ordered Ba₀.₅Ca₀.₅ in Pmmn, with the lattice vectors of BaSr
functional: HSE06
calculated band gap: 0.00 eV

Mo₄Ni₃ in P6/mmm
functional: r2SCAN
calculated band gap: 0.00 eV

ZrCo₂BSi in I4mm
functional: HSE06
energy of formation: -0.55 eV/atom

PbYAgS₂Se in Cmcm, with the lattice vectors of BaYAgS₂Se
functional: HSE06
calculated smallest direct gap: 2.172 eV

ordered Mg₀.₈Zn₀.₂S₀.₄Te₀.₆ in Imm2
functional: r2SCAN+D4
hole mass (harmonic mean over directions): 0.595 m_e

NaCaYF₆ in P3
functional: PET-MAD-S 1.6 (machine-learned potential)
lowest optical phonon at the zone centre (negative if imaginary): 84.29 cm⁻¹

LaNiO2 in P4/mmm, -3% biaxial strain in the (100) plane
functional: r2SCAN
remark: doubtful
volume: 12.6 Å³/atom

HgZn4Te5 in R3m
functional: Stillinger-Weber (force field)
elastic constant C44: 16.23 GPa
Poisson's ratio (Hill average): 0.333
longitudinal speed of sound in a polycrystal: 3.463 km/s
transverse speed of sound in a polycrystal: 1.735 km/s
elastic Debye temperature: 187.8 K

Ag₂InSnSb₂ in R3m
functional: PBEsol
remark: without LO-TO splitting
top optical phonon: 135 cm-1

Mg₂Cu₃As in R3̄m
functional: PBEsol
remark: without LO-TO splitting
top optical phonon: 292 cm-1

Sr₂CuO₂Br in R3̄m
functional: HSE06+BSE
binding energy of the lowest direct exciton: 1.528 eV
energy of the lowest bright exciton: 2.826 eV

Ag4CuAu3Sb4 in I-42m
functional: r2SCAN
energy of formation: 0.05 eV/atom

LaAu₂Zn₂ in I4/mmm
functional: WC
energy of formation: -0.56 eV/atom

monoclinic HfO₂, shear strain of +1.12% between the [001] and [010] directions
functional: GW (G0W0@r2SCAN)
calculated band gap: 5.83 eV
measured: unstrained HfO2 (P21/c): band gap = 5.9 eV

SiBr₂Cl in C2/m, at p = 0.5 GPa
functional: BEEF-vdW
lowest optical phonon at the zone centre (negative if imaginary): 18.79 cm⁻¹

LiSb3O4Cl2 in Amm2, +1% biaxial strain in the (100) plane
functional: PBE0
calculated smallest direct gap: 4.173 eV
energy relative to the unstrained cell: 1.321 meV/atom
mean in-plane stress, positive in tension: 1.246 GPa

InAl3N4 in Amm2, +3% biaxial strain in the (001) plane, other dimensions held
functional: HSE12
calculated smallest direct gap: 3.283 eV

CaMn₂As₂ in P3̄m1, +3% equibiaxial strain in (0001)
functional: r2SCAN+SOC
remark: not the ground state
density of states within about 0.2 eV of the Fermi level: 0.218 states/eV per atom
largest spin moment on one atom: 4.402 μB
largest orbital moment on one atom, in size: 0.005 μB

IrPd in P6̄m2
functional: PET-OMAD-S (machine-learned potential)
remark: without LO-TO splitting
top optical phonon: 216 cm-1

Sc₂HfAu₂ in P3̄m1
functional: SCAN
density of states within about 0.2 eV of the Fermi level: 0.849 states/eV per atom

Hf2TiRuN4 in P2/m
functional: MACE-MPA-0 (machine-learned potential)
volume: 10.7 Å³/atom

Ta₂Ga in P6₃/mmc
functional: r2SCAN
volume: 16.8 Å³/atom

MgTe in R3m
functional: r2SCAN+D4
static permittivity: 7.2
measured: MgTe (β, wurtzite, P63mc): static permittivity = 6.1

AtCl3 in Cmc21, +5.4% shear strain between [100] and [001]
functional: HSE06+D3
remark: doubtful: it relaxed to a cell whose proportions differ from the given one's by over 8%; without LO-TO splitting
top optical phonon: 334 cm-1

Mg₂GaBiO₆ in R3
functional: r2SCAN
lowest optical phonon at the zone centre (negative if imaginary): 180.1 cm⁻¹
mean electronic relative permittivity: 4.597
long-wavelength refractive index (mean over directions): 2.144

Sc₂SiS in R3̄m
functional: HSE06
density of states within about 0.2 eV of the Fermi level: 0.192 states/eV per atom
mean Fermi velocity: 6.173 10⁵ m/s

Pb4CGe3 in P-4m2, +1.5% biaxial strain in the (001) plane
functional: r2SCAN
lowest optical phonon at the zone centre (negative if imaginary): 28.67 cm⁻¹

Pd₂B in Pnnm, ε = +2% along [001], all other strain components zero
functional: r2SCAN
mean distance to the nearest neighbour: 2.127 Å
shortest distance from Pd to its first shell of neighbours: 2.127 Å
longest distance from Pd to its first shell of neighbours: 2.139 Å

Sr2TaNO3 in Cmcm
functional: PBEsol
elastic Debye temperature: 450.0 K

Hg4ZnSe2Te3 in Imm2, +3% shear strain between [001] and [010]
functional: HSEsol
energy relative to the unstrained cell: 2.064 meV/atom
shear stress: 0.730 GPa

Au₆LiAg in Cmmm
functional: PET-MAD-S 1.6 (machine-learned potential)
volume: 17.3 Å³/atom

Pb₃SeTe₂ in Immm, +2% equibiaxial strain in (001)
functional: HSE06
volume: 33.7 Å³/atom